{"formula": "V3Ga3N8", "sg": "P-6", "case": "[11-20] axis strained uniaxially by +1.6%", "xc": "MACE-MPA-0 (machine-learned potential)", "cell volume per atom [A^3/atom]": 13.4}
{"formula": "HfNbN2", "sg": "P-6m2", "xc": "PET-MAD-S 1.6 (machine-learned potential)", "cell volume per atom [A^3/atom]": 11.1}
{"formula": "Ni2KPBr", "sg": "I4mm", "case": "at 4 gigapascals", "xc": "DFT-PBE", "cell volume per atom [A^3/atom]": 18.9}
{"formula": "HgZnS2", "sg": "P3m1", "case": "-0.8% biaxial strain in the (0001) plane", "xc": "DFT (LDA)", "cell volume per atom [A^3/atom]": 21.4}
{"formula": "Ti2PdPtGe4", "sg": "Pm", "xc": "DFT-PBE", "cell volume per atom [A^3/atom]": 17.0}
{"formula": "GaIn2ScO6", "sg": "R3", "case": "[11-20] axis strained uniaxially by -2.4%", "xc": "MACE-MPA-0+D3(BJ) (machine-learned potential)", "cell volume per atom [A^3/atom]": 11.8}
{"formula": "orthorhombic potassium thioantimonate", "case": "(001) in-plane biaxial strain of -1%", "xc": "DFT-PBE", "cell volume per atom [A^3/atom]": 30.3, "experiment": "unstrained K3SbS4 (Cmc21): volume = 29.12 Å³/atom (diffraction)"}
{"formula": "ZnCaO2", "sg": "P3m1", "xc": "DFT-PBEsol", "cell volume per atom [A^3/atom]": 14.4}